First-principles data

Q: What does HSE06 give for the trigonal ordered Cd0.5Hg0.5S (11-20) surface (P3m1) (6.2 Å thick)?
A: The EA is 3.86 eV.

Task: estimate the PBE result for a sheet of SnBiSbTe4 (R3m) (1 layer) (remark: doubtful).
Answer: EA 4.19 eV

Q: What does LDA give for a nanosheet of monoclinic ordered W0.5Mo0.5S2 (Pm) (2L) (remark: doubtful)?
A: The EA is 4.19 eV.

Task: estimate the r2SCAN+D3(BJ) result for the chalcopyrite silver gallium telluride (110) surface (6.7 Å thick).
Answer: EA 4.42 eV

Task: estimate the PBEsol result for the trigonal ordered Cd0.5Zn0.5Se (11-20) surface (P3m1) (6.2 Å thick).
Answer: EA 3.92 eV

Task: estimate the LDA result for the tetragonal GaSc2N3 (001) surface (I4/mmm) (19.7 Å thick).
Answer: EA 3.71 eV

Q: What does PBE0@PBE give for the trigonal ZnCd2S2Se (11-20) surface (P3m1) (6.2 Å thick)?
A: The EA is 3.50 eV.

Task: estimate the PBE+D3(BJ) result for a nanosheet of monoclinic Mo2W2S5Se3 (Cm) (2L) (remark: doubtful).
Answer: EA 3.77 eV

Experiment gives the (110) surface of ZnS (F-43m) an electron affinity of 3.8 eV ((110) face, photoemission ionisation energy minus band gap).
Q: What does HSE06@PBE give for the cubic zinc sulphide (110) surface (5.7 Å thick)?
A: The EA is 3.26 eV.

Task: estimate the LDA result for the tetragonal Sc4YN5 (001) surface (I4/m) (4.6 Å thick).
Answer: EA 3.11 eV

Task: estimate the LDA result for the monoclinic Al2Ga2InAs5 (010) surface (Cm) (8.2 Å thick).
Answer: EA 4.12 eV

Task: estimate the PBE result for a hafnium dopant on a titanium site in a sheet of TiCdCl6 (1 in every 4 substituted).
Answer: EA 5.64 eV

Q: What does HSE06 give for the trirutile cobalt tantalate (001) surface (4.5 Å thick)?
A: The EA is 6.12 eV.

Q: What does LDA give for the rhombohedral ordered SnS0.2Se0.8 (11-20) surface (R-3m) (8.4 Å thick)?
A: The EA is 4.04 eV.

Q: What does PBEsol give for the rhombohedral ordered ZnSe0.2Te0.8 (11-20) surface (R3m) (6.4 Å thick)?
A: The EA is 3.77 eV.

Q: What does PBE give for Fe substituting for Mo (next to 3 S, 2 Se and 1 Te) in a sheet of Mo2S2SeTe (8.33% Fe) (remark: doubtful)?
A: The EA is 3.96 eV.

In experiments on HfO2 (phase not stated), the electron affinity is 2.7 eV.
Task: estimate the LDA result for a nanosheet of trigonal hafnia (P-3m1) (layer number N = 1).
Answer: EA 3.35 eV

Task: estimate the PBEsol result for the tetragonal Cd3STe2 (100) surface (I-4m2) (4.5 Å thick).
Answer: EA 3.81 eV

Task: estimate the LDA result for the rhombohedral Ca2PI (11-20) surface (R-3m) (12.9 Å thick).
Answer: EA 2.68 eV

Task: estimate the HSE06@PBE result for the tetragonal hafnium germanate (001) surface (I41/a) (10.4 Å thick).
Answer: EA 3.24 eV

Q: What does PBEsol give for the (10-10) surface of Ga3AlIn2N6 (P31m) (9.9 Å film)?
A: The EA is 4.24 eV.

Task: estimate the LDA result for the rocksalt rubidium bromide (110) surface (Fm-3m) (7.4 Å thick).
Answer: EA 2.13 eV

Task: estimate the r2SCAN result for the rhombohedral TaSiC2 (11-20) surface (R3m) (6.4 Å thick).
Answer: EA 4.05 eV

Task: estimate the PBEsol result for the monoclinic ordered Sc0.75Al0.25N (010) surface (C2/m) (6.2 Å thick).
Answer: EA 2.56 eV